Simulation summary

Q: What does SevenNet-l3i5 (machine-learned potential) give for HgSc4As4Se (space group R3m) (+1.5% axial strain in the [11-20] direction)?
A: The energy relative to the unstrained cell is 0.178 meV/atom and the uniaxial stress, positive in tension is 0.110 GPa.

Q: What does MACE-MPA-0 (machine-learned potential) give for In4Al2NAs5 (space group Pm)?
A: The volume is 24.7 Å³ per atom.

Q: What does vdW-DF3-opt1 give for Cs2HfCl4Br2 (space group C2/m) (+3% biaxial strain parallel to (100))?
A: The energy relative to the unstrained cell is 5.114 meV/atom and the mean in-plane stress, positive in tension is 0.830 GPa.

Q: What does HSE06 hybrid DFT give for SrSn (space group Cmcm)?
A: The calculated band gap is 0.00 eV.

Task: estimate the AM05 result for TiSi (space group P4/mmm) (remark: doubtful).
Answer: density of states within about 0.2 eV of the Fermi level 0.528 states/eV per atom

Task: estimate the HSE06 hybrid DFT result for La6LuScO2 (space group Fm-3m) (+1% (001) biaxial strain, out-of-plane dimension fixed) (remark: without LO-TO splitting).
Answer: top optical phonon 284 cm⁻¹

Task: estimate the SevenNet-l3i5 (machine-learned potential) result for Hg5SSeTe3 (space group R3m) (-1% axial strain in the [0001] direction).
Answer: energy relative to the unstrained cell 0.506 meV/atom and uniaxial stress, positive in tension -0.478 GPa

Q: What does HSE06 hybrid DFT give for FeRu3Ga12 (space group Amm2)?
A: The lowest optical phonon at the zone centre (negative if imaginary) is 71.00 cm⁻¹.

Q: What does DFT (PBEsol) give for Be3Cu5S6Se2 (space group P3m1)?
A: The energy of formation is -0.48 eV per atom.

Task: estimate the r²SCAN+SOC result for Ta4W (space group R-3m) (on the lattice of V4W).
Answer: density of states within about 0.2 eV of the Fermi level 0.779 states/eV per atom

Task: estimate the DFT (PBEsol) result for LaSeO3F (space group P-1) (-3% axial strain in the [001] direction).
Answer: static permittivity 9.1

Task: estimate the PET-MAD-S 1.6 (machine-learned potential) result for W2MoPd (space group P4/mmm).
Answer: bulk modulus 244 GPa

Q: What does DFT (PBEsol) give for MgZr2O5 (space group Cmcm)?
A: The volume is 13.4 Å³ per atom.

Q: What does PET-OMat-S (machine-learned potential) give for BaMg2Cu2 (space group I4/mmm) (+0.75% axial strain in the [001] direction)?
A: The volume is 23.9 Å³ per atom.

Task: estimate the rVV10 result for HfW4S10 (space group C2/m) (remark: without LO-TO splitting).
Answer: top optical phonon 411 cm⁻¹

Task: estimate the PET-OMAD-S (machine-learned potential) result for Mg2CuAl (space group Amm2).
Answer: energy of formation -0.04 eV per atom

Task: estimate the rev-vdW-DF2 result for orthorhombic HgO.
Answer: energy of formation -0.40 eV per atom
In the lab, it shows a formation enthalpy of -21.7 kcal/mol (montroydite, red form).

Task: estimate the DFT (PBEsol) result for CuCdGaS3 (space group Cm) (+3% biaxial strain in the (001) plane) (remark: without LO-TO splitting).
Answer: top optical phonon 359 cm⁻¹

Task: estimate the r2SCAN meta-GGA result for SnGe (space group P63mc) (+1% uniaxial strain along [0001], other dimensions held).
Answer: density of states within about 0.2 eV of the Fermi level 0.017 states/eV per atom, energy relative to the unstrained cell 0.894 meV/atom and uniaxial stress, positive in tension 1.233 GPa

Q: What does PET-OMat-S+D3(BJ) (machine-learned potential) give for Nowotny–Juza LiZnN (-1% axial strain in the [111] direction)?
A: The volume is 9.5 Å³ per atom.
Measurements on unstrained LiZnN (F-43m) find a volume of 9.67 Å³/atom (diffraction).

Q: What does AM05 give for KTl2NbSe4 (space group I-42m) (remark: doubtful)?
A: The mean electron mass is 0.97 electron masses.

Q: What does WC give for Pt3In (space group P63/mmc) (remark: doubtful: it includes the strain energy of another functional's geometry)?
A: The energy relative to the Pm-3m structure is 48.92 meV/atom.

Task: estimate the r2SCAN meta-GGA result for TiPd2 (space group I4/mmm) (+3% uniaxial strain along [100], other dimensions held).
Answer: calculated band gap 0.00 eV

Q: What does DFT (PBEsol) give for Cs2Rb2AuIBr2 (space group Cmmm)?
A: The transverse speed of sound in a polycrystal is 1.139 km/s and the elastic Debye temperature is 106.0 K.